Simulation summary

Crystal; Symmetry; System; Method; Remark; Result; experimental value
Cd4Zn3SeTe6; R3m; Sb substituting for Te (site 3 of 6), 1 in 18; r2SCAN; -; "lattice parameter along the a axis 4.440 angstrom; cell parameter along the c axis 77.10 angstrom; average distance from the impurity site to the 4 nearest atoms 2.705 angstrom; change in average atomic volume -0.192 %"; -
Co5Mn6Ni; No. 71; neutral Vac_Mn (next to 6 Co and 2 Ni), 24-atom host supercell, chemical potentials taken from the elemental phases; r2SCAN; -; energy of formation 3.20 eV; -
Ru2Co; P-6m2; (11-20) surface, 4.0 Å film; BLYP; -; electron work function 3.77 eV; -
IrCo2; P-6m2; (11-20) surface, 7.8 Å film; PBEsol; not the ground state; specific surface energy 2.98 J/m^2; -
Cu2PtRh(11-20) surface; No. 160; 8.0 Å slab; PBEsol; -; electron work function 4.82 eV; -
AgCs2CuO4(010) surface; No. 38; 13.0 Å slab; PBEsol; -; electron affinity (EA) 3.10 eV; -
chalcopyrite CuGaTe2; -; Au_Ga, 1 in every 8 substituted; r2SCAN; -; ΔE_sub 1.18 eV; -
MoSi2; -; (101) film, about 12 Å thick, with Ge for the outermost Si; PBEsol+SOC; -; calculated bandgap energy 0.00 eV; -
ordered Cd0.6Zn0.4S0.4Te0.6; No. 44; neutral Cd_i, 30-atom supercell; r2SCAN; -; "calculated width of the largest electronic gap close to EF 0.273 eV; calculated energy gap between occupied and unoccupied states 0.000 eV"; -
ordered Ga0.25Al0.75P0.25As0.75; No. 156; -; HSE06; -; "calculated width of the largest electronic gap close to EF 2.096 eV; calculated energy gap between occupied and unoccupied states 2.096 eV"; -
Ca2MnBiO6; C2/m; -; r2SCAN; -; calculated bandgap energy 0.00 eV; -
CSeTiZr; No. 186; neutral Ti_i, 32-atom host supercell, chemical potentials taken from the elemental phases; r2SCAN; -; energy of formation 4.43 eV; -
GaIr7; No. 225; Zn_Ga, 1 in every 4 substituted; r2SCAN; -; average DOS within approximately ±0.4 eV of the Fermi level 0.756 states/eV per atom; -
AuAg3In; R3m; (11-20) surface, 10.4 Å film; SevenNet-l3i5 (machine-learned potential); -; specific surface energy 0.58 J/m^2; -
AsBiRb6S8; No. 215; -; revTPSS; doubtful; directionally averaged hole effective mass (harmonic mean) 2.912 m₀; -
BaCaAg2Zn2; P-3m1; (11-20) surface, 4.7 Å film; PBEsol; doubtful; average DOS within approximately ±0.2 eV of the Fermi level 0.729 states/eV per atom; -
CdP2; Pna21; Cu substituting for P (site 1 of 2), 1 in 16; revM11; -; "calculated width of the largest electronic gap close to EF 5.789 eV; calculated energy gap between occupied and unoccupied states 5.789 eV"; undoped CdP2 (P43212): band gap 2.06 eV (single crystal, 300 K)
Pd5Sc4Zr(110) surface; No. 123; 4.6 Å slab; PBEsol; -; electron work function 3.47 eV; -
BaCu2P2; No. 67; Te_P (4-fold site), 1 in every 12 substituted; HSE06; doubtful: this method may have relaxed the cell to another structure than the given one; average DOS within approximately ±0.4 eV of the Fermi level 0.271 states/eV per atom; -
Pd5TaZn4; No. 123; neutral Vac_Zn (site 1 of 2), 40-atom host supercell, chemical potentials taken from the elemental phases; r2SCAN+D3(BJ); -; energy of formation 1.69 eV; -
Cl6KMgSb; No. 149; -; PBEsol+D3(BJ); doubtful: it relaxed to a cell whose proportions differ from the given one's by over 8%; calculated bandgap energy 3.18 eV; -
AlAs2In2P; No. 1; -; M11; -; "calculated width of the largest electronic gap close to EF 5.514 eV; calculated energy gap between occupied and unoccupied states 5.514 eV"; -
Y2PtNi3Si4; P-4m2; Bi substituting for Si (site 1 of 3), 1 in 16; BEEF-vdW; -; average DOS within approximately ±0.4 eV of the Fermi level 0.487 states/eV per atom; -
ordered MgIn0.8Al0.2(110) surface; No. 123; 4.5 Å slab; HSE06; doubtful: it includes the strain energy of another functional's geometry; specific surface energy 0.67 J/m^2; -